First-principles data

[DFT (r2SCAN)] Hf2ZrCN [R3m]: formation energy = -1.2 eV per atom
[DFT (PBEsol)] AlLi2O4Rh [No. 164]: formation energy = -1.8 eV per atom
[PBE+U] BiFe3Na4O8 [No. 166]: formation energy = -1.7 eV per atom
[MACE-MPA-0 (machine-learned potential)] PtAs2 [P-3m1], started as C2/m (remark: doubtful: it includes the strain energy of another functional's geometry): formation energy = -0.2 eV per atom; vs expt.: PtAs2 (Pa-3): formation enthalpy = -176 kJ/mol (give or take 0.051, at 298 K, from decomposition pressures by torsion effusion)
[DFT (PBE)] ordered ZrS0.5Se1.5 [No. 164] (remark: doubtful: it includes the strain energy of another functional's geometry): formation energy = -1.2 eV per atom
[DFT (PBEsol)] Ge7Si6Sn [No. 146]: formation energy = 0.0 eV per atom
[DFT (r2SCAN)] C4SrZr [No. 12] (remark: doubtful: it includes the strain energy of another functional's geometry): formation energy = -0.2 eV per atom
[SCAN] CsKCl2 [Cmcm] (remark: doubtful: it includes the strain energy of another functional's geometry): formation energy = -2.2 eV per atom
[vdW-DF-C09] Ga5InN6 [No. 8]: formation energy = -0.7 eV per atom
[DFT (PBE)] Al2In2Sr [No. 44]: formation energy = -0.2 eV per atom
[DFT (PBE)] Al2Co2TiW [No. 115]: formation energy = -0.2 eV per atom
[DFT (PBEsol)] SnYZn [No. 74]: formation energy = -0.5 eV per atom
[rev-vdW-DF2] Sb4SeTe5 [P1] (remark: doubtful: it includes the strain energy of another functional's geometry): formation energy = -0.1 eV per atom
[PBE+U] EuFe6Ge2Sn4 [No. 191]: formation energy = -0.1 eV per atom
[DFT (PBE)] HfN3TaTi [No. 44]: formation energy = -1.5 eV per atom
[PET-OMat-S+D3(BJ) (machine-learned potential)] AlCl8Ta [No. 3]: formation energy = -1.7 eV per atom
[PBE+U] Mg2NiSi2O7 [P-421m]: formation energy = -2.7 eV per atom
[r2SCAN+D3(BJ)] ordered ZnCl1.5Br0.5 [No. 156]: formation energy = -1.3 eV per atom
[SevenNet-l3i5 (machine-learned potential)] ordered Mg0.5Cd0.5Te [No. 160]: formation energy = -0.7 eV per atom
[DFT (PBEsol)] NTa [No. 194]: formation energy = -1.1 eV per atom; vs expt.: NTa (phase not stated): formation enthalpy = -58.2 kcal/mol (298 K)
[DFT (PBE)] ordered Sn0.125Si0.875 [No. 25]: formation energy = 0.1 eV per atom
[DFT (PBE)] NbZrTa2O8 [P-4m2]: formation energy = -2.6 eV per atom
[DFT (LDA)] As2STe2 [No. 160] (remark: doubtful: it includes the strain energy of another functional's geometry): formation energy = -0.1 eV per atom
[DFT (PBE)] AlGaNSb [No. 156]: formation energy = -0.1 eV per atom
[DFT (LDA)] ordered Sn0.5Ge0.5Se2 [No. 164] (remark: doubtful: it relaxed to a cell whose proportions differ from the given one's by over 8%): formation energy = -0.2 eV per atom
[DFT (PBE)] Pb3Si3Sb8 [Pm]: formation energy = 0.2 eV per atom
[DFT (PBEsol)] Pd2Ni2GeSi3 [Pm]: formation energy = -0.5 eV per atom
[DFT (PBEsol)] As3GaIn2 [No. 44]: formation energy = -0.2 eV per atom
[DFT (r2SCAN)] Ag3Li4NbO8 [No. 12] (remark: doubtful: it includes the strain energy of another functional's geometry): formation energy = -1.4 eV per atom
[DFT (PBEsol)] HfMo2N6Zr3 [No. 164]: formation energy = -1.2 eV per atom
[PBE+U] Ba3TiMn2O9 [Cmm2]: formation energy = -2.8 eV per atom
[DFT (r2SCAN)] Hf2O6PbSr [No. 99] (remark: doubtful: it includes the strain energy of another functional's geometry): formation energy = -3.2 eV per atom